First-principles data

Calculations on CsKPtP<sub>2</sub> (Cmcm) with HSE06 with spin-orbit coupling yield an excess of the least direct gap over the band gap by HSE06 with spin-orbit coupling of 0.09 eV and a narrowing of HSE06's band gap by spin-orbit coupling of 0.03 eV.

With r²SCAN, we obtain for NiGaO(AsO4) (C2/c) a volume of 11.4 Å³ per atom.

With r²SCAN, we obtain for Be4SiN4 (P63mc) a formation energy of -1.18 eV per atom.

Calculations on NiPI<sub>7</sub> (P6<sub>3</sub>) with r²SCAN yield a largest atomic moment of 1.43 μB, a magnetisation of 0.06 T and a lead of parallel spins over the best other order of 0.0 meV per magnetic atom.

With r2SCAN+U, we obtain for Gd<sub>3</sub>CrO<sub>5</sub>Te (P4mm) a density of 7.52 g/cm³ and an energy above competing phases of 269 meV/atom.

With r2SCAN+U, we obtain for AgMnF4 (P21/c, No. 14) (remark: the magnetic order is undecided) a largest atomic moment of 3.32 μB, a magnetisation of 0.60 T and a lead of parallel spins over the best other order of 0.0 meV per magnetic atom.

Calculations on CsGaTe<sub>2</sub> (Immm) with r²SCAN yield a magnetic moment of 0.00 μB per atom.

Calculations on LaI<sub>2</sub>Br (P-1) with r2SCAN+rVV10 yield a volume of 36.5 Å³ per atom.

With HSE, we obtain for BaGa<sub>2</sub>SiSe<sub>6</sub> (P1) a calculated band gap of 3.04 eV. When BaGa2SiSe6 (alloy, R3) is measured, the band gap is 2.88 eV.

Calculations on CH<sub>4</sub>O<sub>2</sub>Se (P-1) with PBE+D3 yield a formation energy of -0.46 eV per atom.

Calculations on YO(OH) (Pmn2<sub>1</sub>) with GGA-PBE yield a formation energy of -2.62 eV per atom.

Calculations on Na<sub>2</sub>BeSi<sub>5</sub>O<sub>12</sub> (I-4) with an optimally tuned hybrid (PBE-based) yield a calculated excess of the least direct gap over the band gap, by the optimally tuned hybrid of 0.00 eV, a tuned share of exact exchange at short range of 38.4 % and a spread of the Wannier function that it's tuned on of 0.88 Å².